First-principles data

NaCrF6 (space group R-3) / r2SCAN+U (remark: the magnetic order is undecided) / maximum local magnetic moment 0.86 μ_B / magnetization 0.11 T / energy of the lowest non-ferromagnetic order relative to the ferromagnetic state 0.0 meV per magnetic atom
Ge23RuN32 (space group P-43m), (100) surface plane / r²SCAN (remark: may be polar) / E_surf 1.89 J/m2
Ba8Bi5Mg3O24 (space group Pm-3m) / r²SCAN / modulus of rigidity (G) 73 GPa / elastic modulus 180 GPa
K2ZnZrS4 (space group Cm) / r²SCAN / bulk modulus K 45 GPa
YB3O6 (space group C2) / r²SCAN / formation energy -2.93 eV per atom
Rb2BaCa2HfO6 (space group C2/m) / r2SCAN+U ΔSCF, scaled to measurement / estimated lowest 4f→5d absorption energy of Ce³⁺ 1.92 eV
Hf8Ge15RuO48 (space group P1) / r²SCAN / formation energy -2.36 eV per atom
Ba2MgO3 (space group Immm), (110) surface plane / r²SCAN / ionization energy 3.46 eV
Mg5Pt6Tl (space group P4/mmm) / r²SCAN / density 12.90 g/cm3 / crystal binding energy relative to isolated atoms 4.46 eV per atom / Fermi-level density of states 0.232 per eV per atom
MgGa2Te4 (space group R-3m) / r2SCAN+rVV10 / interlayer sliding barrier 1.88 meV Å⁻² / barrier height for layer gliding (at the higher-barrier gap where there are two) 1.88 meV Å⁻²
NdInO3 (neodymium indate) (space group Pnma) / HSE / mean atomic volume 13.6 Å³ per atom
Na3CuGeSi3 (space group Pmn21) / r²SCAN / formation energy -0.08 eV per atom
CdAl2S4 (space group P-3m1) / HSE / calculated smallest direct band-gap energy Eg,dir 2.47 eV / calculated E_gap with SO coupling 2.45 eV; vs lab value: CdAl2S4 (I-4): band gap 3.82 eV (single crystal, 295 K, transmittance and reflectance)
ErHfN2 (space group I4_1/amd) / r²SCAN / modulus of rigidity (G) 171 GPa / elastic modulus 412 GPa
ThHf2Se6 (space group P-31m) / r2SCAN+rVV10 / bulk modulus K 32 GPa
Zr7N10 (space group C2/m) / r²SCAN / calculated Eg 0.00 eV
Li2MgSnSe4 (space group P2_1) / r2SCAN+rVV10 / net spin moment 0.00 μ_B/atom
Pt8Sn (space group P-31m) / r²SCAN / formation energy -0.15 eV per atom
Ca12Cr11TaO48 (space group C222) / r2SCANh / calculated Eg 0.64 eV
alpha-silver aluminum oxide, zirconium substitutional on aluminum / the study of a defect (r2SCAN+rVV10, against HSE06's band edges) / formation energy of the defect with the Fermi level at mid-gap, under growth conditions that favour it 2.37 eV
Y2Pd6B (space group R-3m), (10-11) surface / r²SCAN / workfunction 4.41 eV
SmTiO2N (space group Pmn2_1) / r²SCAN / bulk modulus K 186 GPa
MgNi2O4 (space group P2/m) / r2SCAN+U / mean atomic volume 10.0 Å³ per atom
Al38VN39 (space group Cm) / r²SCAN (remark: the magnetic order is undecided) / maximum local magnetic moment 1.46 μ_B / magnetization 0.03 T / energy of the lowest non-ferromagnetic order relative to the ferromagnetic state 0.0 meV per magnetic atom
Zr8Pb3C7 (space group P-6m2) / r²SCAN / formation energy -0.83 eV per atom
Zr5Pd6Sn9 (space group P222_1) / r²SCAN / bulk modulus K 106 GPa
TlPb7 (space group Fm-3m) / r²SCAN / net spin moment 0.00 μ_B/atom
Ti3ZnO (space group Cmcm), (130) surface plane / r²SCAN / workfunction 3.86 eV
SrZnSi (space group P63/mmc), temperature: 1600 / PET-MAD / max(αa, αb, αc) − min(αa, αb, αc) for 300–1600 K (MD, universal ML potential) 5.5 ppm/°C
NaSr4SiS4 (space group I-4), neutral sulfur vacancy / r²SCAN / total magnetic moment change ΔM upon vacancy formation 0.00 μ_B
Li4Sn (space group P213) / r2SCAN+rVV10 / density 2.59 g/cm3 / E_hull (compound itself excluded from the hull) 21 meV/atom / crystal binding energy relative to isolated atoms 2.37 eV per atom
Pd3As2 (space group Ibam) / r²SCAN / modulus of rigidity (G) 41 GPa / elastic modulus 112 GPa